[DFT-LDA] GaIn₃Se₄ (space group I4̄2m, #121) (remark: without LO-TO splitting): top zone-centre optical mode = 255 cm-1
[GFN1-xTB (tight binding)] Si₉C (space group Cm, #8) (remark: without LO-TO splitting): top zone-centre optical mode = 576 cm-1
[GGA-PBEsol] SiGeO₄ (space group Cmmm, #65), -0.75% equibiaxial strain in (001) (remark: without LO-TO splitting): top zone-centre optical mode = 887 cm-1
[PET-OMat-S (machine-learned potential)] HfSiC₂ (space group P6₃mc, #186) (remark: without LO-TO splitting): top zone-centre optical mode = 790 cm-1
[MACE-MPA-0 (machine-learned potential)] SiO₂ (space group P6₂22, #180) (remark: without LO-TO splitting): top zone-centre optical mode = 1162 cm-1; vs experiment: SiO2 (P42/mnm): highest zone-centre phonon 966.2 cm⁻¹ (Raman)
[PET-OMat-S (machine-learned potential)] PbGaAu₄ (space group R3, #146) (remark: without LO-TO splitting): top zone-centre optical mode = 162 cm-1
[GGA-PBEsol] B2 AuMg (remark: without LO-TO splitting): top zone-centre optical mode = 205 cm-1
[GGA-PBEsol] tetragonal HfO₂, 12 GPa (remark: without LO-TO splitting): top zone-centre optical mode = 710 cm-1; vs experiment: HfO2 (P21/c) at ambient pressure: highest zone-centre phonon 773 cm⁻¹ (Raman scattering)
[r2SCAN+rVV10] Zr₃HfSe₈ (space group P3̄m1, #164), +1.6% equibiaxial strain in (0001) (remark: without LO-TO splitting): top zone-centre optical mode = 252 cm-1
[MACE-MPA-0 (machine-learned potential)] CuIn2GeO6 (space group P-6m2) (remark: without LO-TO splitting): top zone-centre optical mode = 688 cm-1
[SevenNet-0 (machine-learned potential)] Pd₂SiGe (space group Pmc2₁, #26) (remark: without LO-TO splitting): top zone-centre optical mode = 304 cm-1
[PET-MAD-S 1.6 (machine-learned potential)] WMoN2 (space group P3m1) (remark: without LO-TO splitting): top zone-centre optical mode = 609 cm-1